DFT (PBEsol) run on Mg3SnTe4 (P4/mmm) finished: formation energy = -0.67 eV per atom
DFT (r2SCAN) run on Au2MgSc (P4/mmm, #123) finished: formation energy = -0.76 eV per atom
hybrid DFT (HSE06) run on AgLaSi (I41md, #109) finished: formation energy = -0.56 eV per atom
DFT (PBEsol) run on CuZnTeF (P4/nmm, #129) finished: formation energy = -0.70 eV per atom
DFT (r2SCAN) run on VRbTe3 (C2221, #20) finished: formation energy = -0.65 eV per atom
TM run on LiNbO3-type ZnSnO3 (R3c) finished: formation energy = -1.69 eV per atom
r2SCAN-L run on CaSc3 (P-6m2) finished: formation energy = 0.12 eV per atom
DFT (r2SCAN) run on AuRbCsAs (Ama2, #40) finished: formation energy = -0.61 eV per atom
DFT (PBEsol) run on Ga4BP4Sb (R3m, #160) finished: formation energy = -0.09 eV per atom
PET-OMAD-S (machine-learned potential) run on AlRbSi (P-6m2, #187) finished: formation energy = 0.02 eV per atom
r2SCAN+D3(BJ) run on Hf2VSe4Te2 (P3m1) finished: formation energy = -1.13 eV per atom
DFT (PBEsol) run on ordered PbHgSe0.5Te1.5 (R-3m, #166) finished: formation energy = -0.19 eV per atom
DFT (r2SCAN) run on VNbS5 (Pnma, #62) finished: formation energy = -0.66 eV per atom
hybrid DFT (HSE06) run on ordered CuGaSe0.5S1.5 (C2, #5) finished: formation energy = -0.71 eV per atom
PET-OMAD-S (machine-learned potential) run on AlScBa (I4/mmm, #139) finished: formation energy = -0.12 eV per atom
vdW-DF-cx run on Th3Te3H3IBr2 (Cm, #8) (remark: doubtful: it includes the strain energy of another functional's geometry) finished: formation energy = -1.27 eV per atom
DFT (PBEsol) run on BiAuSr2O6 (C2/m, #12) finished: formation energy = -1.65 eV per atom
DFT (r2SCAN) run on ordered Hf0.5Zr0.5STe (P3m1, #156) (remark: doubtful: it includes the strain energy of another functional's geometry) finished: formation energy = -1.40 eV per atom
r2SCAN+SOC run on AlInB2Sb3P (Pmm2, #25) finished: formation energy = 0.19 eV per atom
HSE06+D3(BJ) run on CuPS4 (P-1, #2) finished: formation energy = -0.24 eV per atom
TM run on B3 aluminum antimonide finished: formation energy = -0.04 eV per atom [experiment: formation enthalpy = -50.4 kJ/mol (298 K, tabulated standard enthalpy)]
PBEsol+SOC run on ordered Rb0.5K1.5Po (P-4m2, #115) (remark: doubtful: it includes the strain energy of another functional's geometry) finished: formation energy = -0.79 eV per atom
DFT (r2SCAN) run on magnesium metastannate (R32, #155) finished: formation energy = -2.34 eV per atom
PET-MAD-S 1.6 (machine-learned potential) run on Sn3Si6C (Cm) finished: formation energy = 0.28 eV per atom
PET-OMat-S (machine-learned potential) run on Ru3W5 (Cmmm, #65) finished: formation energy = 0.11 eV per atom
PBEsol+D3 run on CdBa3O4 (Cmmm, #65) finished: formation energy = -2.35 eV per atom
hybrid DFT (HSE06) run on Ni4GeSi (P4/mmm) finished: formation energy = -0.28 eV per atom
DFT (r2SCAN) run on ordered Hf0.5Zr0.5RuSn (P-4m2, #115) finished: formation energy = -0.37 eV per atom
hybrid DFT (HSE06) run on Sn2Mg (R-3m, #166) (remark: doubtful: it includes the strain energy of another functional's geometry) finished: formation energy = -0.03 eV per atom
r2SCAN+D3(BJ)-ATM run on ZrTiO4 (I-4m2) finished: formation energy = -3.50 eV per atom [experiment: ZrTiO4 (Pbcn): formation enthalpy = -2024.1 kJ/mol (298 K)]
DFT (PBEsol) run on BaLiAs (P-6m2, #187) finished: formation energy = -0.97 eV per atom
r2SCAN+D3(BJ) run on SiMoO5 (C2/c, #15) finished: formation energy = -2.37 eV per atom